First-principles data

formula  symmetry  case  theory  remark  result  expt.
(10-10) Ga<sub>6</sub>Ni<sub>2</sub>Co surface  P-3m1  3.5 Å thick layer  HSE06  -  DOS within ~0.2 eV of E<sub>F</sub> 0.347 states/eV per atom  -
FeUAs<sub>2</sub>  P4/nmm  -  PBEsol+SOC  doubtful  calculated energy band gap 0.0 eV  -
TiBaS<sub>4</sub>  C2/c  substitutional Nb impurity at the Ti site, 1 out of 8  PBEsol  -  substitution energy 1.4 eV  -
Fr<sub>5</sub>Cl<sub>2</sub>I<sub>3</sub>  C2/m  -  PBEsol  -  electron effective mass 0.31 m₀  -
(001) AlVF<sub>5</sub> surface  Immm  3.8 Å thick layer  PBEsol+U  -  IP 8.2 eV  -
zinc diphosphide (ZnP<sub>2</sub>)  Pna2<sub>1</sub>  (100) surface plane, 13.8 Å thick layer  HSE06  -  calculated energy band gap 2.2 eV  ZnP2 (P43212): band gap = 2.22 eV (roughly, an indirect gap, at 4.2 K, by optical absorption, on a single crystal)
zinc tantalate (ZnTa<sub>2</sub>O<sub>6</sub>)  Imm2  substitutional N impurity at the O site (site 2 of 3), 1 out of 24  r²SCAN  -  total spin magnetic moment of the cell 1 μ_B; maximum local spin moment 0.658 μ_B  -
(100) AlIn<sub>4</sub>P<sub>2</sub>Sb<sub>3</sub> surface  C2  4.9 Å thick layer  r²SCAN  doubtful: the gap is so narrow that the bands may be crossed or inverted  calculated energy band gap 0.0 eV  -
magnesium tin nitride (MgSnN<sub>2</sub>)  Pna2<sub>1</sub>  (100) surface plane, 14.8 Å thick layer  HSE06  -  IP 5.3 eV  -
Cd<sub>4</sub>Se<sub>3</sub>Te  P-4m2  neutral vacancy on the Te sublattice, 32 atoms/cell  AM05  doubtful  calculated largest energy gap near the Fermi level 0.901 eV; calculated HOMO-LUMO energy gap ΔE<sub>HL</sub> 0.901 eV  -
PtGdSi  -  slab model of the (110) surface, ~7 Å thick, outermost Pt replaced by Ni  HSEsol  -  DOS within ~0.2 eV of E<sub>F</sub> 0.401 states/eV per atom; spin polarization near the Fermi level 16.17 %; maximum local spin moment 7.161 μ_B  -
Ag<sub>3</sub>CsF<sub>6</sub>  P1  neutral vacancy on the F sublattice (site 5 of 6), 30-atom simulation cell, with respect to the elemental phases  N12  doubtful: it includes the strain energy of another functional's geometry  energy of formation 1.9 eV  -
Zr<sub>4</sub>NS  -  slab model of the (110) surface, ~8 Å thick ({100} of the parent tetragonal lattice)  HSE06  -  WF 3.0 eV  -
ScY<sub>4</sub>Se<sub>7</sub>  Cm  neutral Sc-on-Y antisite defect (site 3 of 4), 36-atom simulation cell, with respect to the elemental phases  HSE06  doubtful: it includes the strain energy of another functional's geometry  energy of formation 1.0 eV  -
BaInVF6  P3m1  neutral V interstitial, 27-atom cell  r2SCAN+D3(BJ)-ATM  -  total spin magnetic moment of the cell 11 μ_B; maximum local spin moment 2.225 μ_B  -
molybdenum mononitride (MoN)  Pm-3m  neutral vacancy on the N sublattice, 24 atoms/cell  r2SCAN-L  -  DOS within ~0.4 eV of E<sub>F</sub> 0.462 states/eV per atom  -
BaVS3  Cmc21  -  PBEsol  -  volume 21 Å^3/atom  volume = 21.73 Å³/atom (diffraction)
WZn<sub>2</sub>CuO<sub>6</sub>  P1  neutral vacancy on the O sublattice (site 5 of 6), 30-atom simulation cell, with respect to the elemental phases  AM05  doubtful: it includes the strain energy of another functional's geometry  energy of formation 2.8 eV  -
tellurium (Te)  Pm-3m  (111) surface plane, 9.1 Å thick layer  MS2  doubtful: it includes the strain energy of another functional's geometry  surface energy per unit area 0.4 J/m²  -
La3NTe3  C2/m  P substituting for N, 1 in 4  HSE06  -  calculated largest energy gap near the Fermi level 1.622 eV; calculated HOMO-LUMO energy gap ΔE<sub>HL</sub> 1.622 eV  -
Zr4NiP  P4/mcc  (101) surface, 6.1 Å film  SevenNet-l3i5 (machine-learned potential)  -  surface energy per unit area 1.3 J/m²  -
(010) Ba<sub>2</sub>SiO<sub>2</sub>S<sub>2</sub> surface  P2<sub>1</sub>/m  12.1 Å thick layer  r²SCAN  -  IP 5.6 eV  -
(100) TlSe-type GaInTe<sub>2</sub> surface  I4/mcm  8.3 Å thick layer  HSE06  -  calculated E<sub>g</sub> (direct) 1.019 eV  -
(110) AlGa<sub>4</sub>La surface  Cmcm  12.9 Å thick layer  r²SCAN  -  calculated energy band gap 0.0 eV  -
cesium hexachloroselenate(IV) (Cs<sub>2</sub>SeCl<sub>6</sub>)  Fm-3m  (110) surface plane, 14.5 Å thick layer  optB88-vdW  -  electron affinity χ 3.9 eV  -
GaSc<sub>2</sub>Y<sub>2</sub>N<sub>5</sub>  R-3m  -  r²SCAN  -  lattice parameter along the a axis 3.276 Å; lattice parameter c 39.57 Å  -
(110) RhMg<sub>2</sub> surface  I4/mmm  8.9 Å thick layer  r2SCAN+rVV10  doubtful: it includes the strain energy of another functional's geometry  surface energy per unit area 1.6 J/m²  -
CoV<sub>3</sub>Ta<sub>2</sub>  R-3m  neutral vacancy on the vanadium sublattice, 24 atoms/cell  rev-vdW-DF2  -  DOS within ~0.4 eV of E<sub>F</sub> 1.154 states/eV per atom  -
(10-10) TaBaSe<sub>3</sub> surface  P6<sub>3</sub>/mmc  6.1 Å thick layer  GAM  doubtful: it includes the strain energy of another functional's geometry  surface energy per unit area 0.2 J/m²  -
(001) ZnBaCl<sub>4</sub> surface  Pbcn  10.2 Å thick layer  HSE06  -  electron affinity χ 2.5 eV  -
Al<sub>6</sub>P<sub>3</sub>AsSb<sub>2</sub>  P3m1  neutral P-on-Al antisite defect (site 1 of 6), 48 atoms/cell  EV93  -  calculated largest energy gap near the Fermi level 0.307 eV; calculated HOMO-LUMO energy gap ΔE<sub>HL</sub> 0.307 eV  -
SnMgAt<sub>4</sub>  -  neutral vacancy on the At sublattice (next to 1 Mg and 2 Sn) in a sheet, 36 atoms/cell  HISS  -  electron affinity χ 4.0 eV  -